1. strontium orthostannate (space group Cmce, #64), vanadium dopant on a strontium site, x_V = 8.33%: GGA-PBEsol computed widest gap near the Fermi level 2.243 eV, computed gap between filled and empty levels 0.000 eV; vs measured: undoped Sr2SnO4 (Cmce): optical gap = 4.6 eV (roughly, at an unstated temperature, by optical absorption)
2. SnI2 (space group C2/m), sheet, 2 layers: r²SCAN+rVV10 mean distance to the nearest neighbour 3.184 Å, height between the outermost atoms 10.78 Å, mean spacing of the layers 7.051 Å
3. AlB4N5 (space group I-4, #82), neutral nitrogen vacancy (3-fold site), 30-atom supercell, elemental reference states: WC (remark: doubtful: it includes the strain energy of another functional's geometry) formation energy 6.02 eV
4. Y5GeTe4 (space group I4/m, #87): r²SCAN density of states within about 0.2 eV of the Fermi level 0.499 states/eV per atom